{"formula": "chalcopyrite-type CuN₂P", "case": "+2.25% [110] uniaxial strain, lateral dimensions fixed", "xc": "HSE", "calculated direct band gap [eV]": 3.715}
{"formula": "tetragonal AgKSe", "sg": "P4/nmm", "case": "shear strain of +1.8% between the [001] and [110] directions", "xc": "HSE", "calculated direct band gap [eV]": 1.367, "strain energy [meV/atom]": 0.351, "τ_shear [GPa]": 0.236}
{"formula": "rhombohedral AgBr₃", "sg": "R3̄m", "xc": "HSE", "calculated direct band gap [eV]": 1.546}
{"formula": "rhombohedral Al₄As₃GaSb₂", "sg": "R3m", "xc": "HSE", "calculated direct band gap [eV]": 1.197, "direction-averaged hole mass m_h (harmonic mean) [m_0]": 0.200}
{"formula": "YLu5WO12", "sg": "P1", "xc": "HSE12+SOC", "calculated direct band gap [eV]": 4.821}
{"formula": "monoclinic aluminium sulfide", "sg": "C2/m", "xc": "HSE06+D3(BJ)", "calculated direct band gap [eV]": 3.255, "observed": "Al2S3 (α, P61): band gap 4.1 eV (300 K)"}
{"formula": "monoclinic LuS₄Ta", "sg": "C2/c", "xc": "B3LYP+SOC", "calculated direct band gap [eV]": 2.007}
{"formula": "trigonal Ag₃KSe₂", "sg": "P3̄m1", "xc": "r2SCAN50", "calculated direct band gap [eV]": 5.148}
{"formula": "monoclinic lithium metaborate", "sg": "Cc", "xc": "HSE", "calculated direct band gap [eV]": 7.061, "observed": "LiBO2 (P21/c): optical gap 7.56 eV (vacuum-UV transmission cutoff)"}
{"formula": "orthorhombic CdMgSe₂Te₄Zn₄", "sg": "C222", "case": "shear strain of +3.6% between the [100] and [010] directions", "xc": "HSE", "calculated direct band gap [eV]": 2.009}
{"formula": "tetragonal MgSe₂Zn", "sg": "P4̄m2", "case": "shear strain of +2.25% between the [100] and [001] directions", "xc": "HSE", "calculated direct band gap [eV]": 2.852}
{"formula": "Sr2LaBiO6", "sg": "R-3", "case": "on the lattice of Ca2LaBiO6", "xc": "HISS", "calculated direct band gap [eV]": 5.625}
{"formula": "trigonal Cd₃HgSe₃Te", "sg": "P3m1", "xc": "HSE", "calculated direct band gap [eV]": 0.493}
{"formula": "orthorhombic Al₄P₃Sb", "sg": "Amm2", "xc": "r²SCAN", "calculated direct band gap [eV]": 0.816}
{"formula": "CdZn3GeO6", "sg": "R3m", "case": "on the lattice of CdZn3SnO6", "xc": "PBEsol0+SOC", "calculated direct band gap [eV]": 1.985}
{"formula": "K3Ag3Sb2", "sg": "R-3m", "xc": "M08-SO", "calculated direct band gap [eV]": 3.239}
{"formula": "orthorhombic AlN₄Sc₂Y", "sg": "Pmmm", "xc": "HSE", "calculated direct band gap [eV]": 1.341}
{"formula": "tetragonal CdNaPS₄", "sg": "I4̄", "xc": "LDA", "calculated direct band gap [eV]": 3.075}
{"formula": "InAl3Ga2N6", "sg": "Cm", "case": "+3% biaxial strain in the (001) plane, other dimensions held", "xc": "LDA", "calculated direct band gap [eV]": 1.990}
{"formula": "cubic tin(IV) sulfide", "sg": "Fd3̄m", "case": "-3.6% [001] uniaxial strain, lateral dimensions fixed", "xc": "TASK", "calculated direct band gap [eV]": 1.954, "observed": "unstrained SnS2 (CdI2 type (C6), P-3m1): smallest direct gap 2.88 eV (direct transition, optical absorption)"}
{"formula": "tetragonal KNb₃O₁₀Sr₂", "sg": "P4/mmm", "xc": "HSE", "calculated direct band gap [eV]": 3.354}
{"formula": "RbNaGe2H6", "sg": "Pm", "xc": "HSE", "calculated direct band gap [eV]": 2.997}
{"formula": "rhombohedral F₆HfZn", "sg": "R3̄", "case": "lattice parameters set to ZnTiF₆ values", "xc": "r²SCAN", "calculated direct band gap [eV]": 7.402}
{"formula": "orthorhombic AuCsMgTe₂", "sg": "Cmme", "case": "+3% (010) biaxial strain", "xc": "RS-DDH", "calculated direct band gap [eV]": 3.728}